Crystal, Symmetry, System, Theory, Remark, Result, experiment
TiSbTe, "C2/m, No. 12", "Ti_Te[0], 30-atom supercell, referenced to the pure elements", DFT (PBEsol), -, energy of formation 2.80 eV, -
ScZr2Ni2, "P4/mbm, No. 127", "(100) face, 14.5 Å thick", HSE12s, -, theoretical band gap 0.00 eV, -
Pt2AgSe3, P-3m1, -, AM05, -, theoretical energy gap between occupied and unoccupied states 0.101 eV, -
Y3Sc2InN6, "C2/m, No. 12", "(100) face, 15.0 Å thick", r2SCAN meta-GGA, -, E_surf 2.56 J/m^2, -
Ir8Co, I4/mmm, "neutral Co-on-Ir antisite (next to 2 Co and 10 Ir), 27-atom cell, Ir-rich", MACE-MPA-0 (machine-learned potential), -, energy of formation 0.05 eV, -
CuIn2PSe2, "I-4m2, No. 119", -, HSE12, -, theoretical min. direct gap 1.106 eV, -
WPt2, "Cmcm, No. 63", -, HSE06 hybrid DFT, -, theoretical band gap 0.00 eV, -
Ba2SrO3, "Fddd, No. 70", -, DFT (PBEsol), -, shear modulus (VRH average) 42.46 GPa; VRH-averaged elastic modulus E 108.4 GPa; Hill-averaged Poisson ratio 0.277, -
wolframite-type MgWO4, P2/c, "Bi substituting for W, 1 in 8", HSE06 hybrid DFT, -, theoretical maximum gap around the Fermi energy 3.003 eV; theoretical energy gap between occupied and unoccupied states 0.360 eV; M_tot per cell 1 Bohr magnetons; maximum local spin moment 0.410 Bohr magnetons, "undoped MgWO4 (P2/c): band gap = 4.95 eV (77 K, excitation threshold of thermally stimulated luminescence)"
Sr2SnO4, "P42/ncm, No. 138", "Si_O (site 1 of 3), 1 of 16 replaced", r2SCAN+rVV10, "doubtful: the moment doesn't fit the electron count, so bands are partly filled on this k-mesh", M_tot per cell 1.375 Bohr magnetons; maximum local spin moment 0.114 Bohr magnetons, -
TiTaSn4, "I4/mcm, No. 140", "Sn_i[0], 24-atom supercell, referenced to the pure elements", DFT (PBEsol), -, energy of formation 1.80 eV, -
In2Ga2PSb3, Amm2, -, MACE-MPA-0 (machine-learned potential), -, B_0 47 GPa, -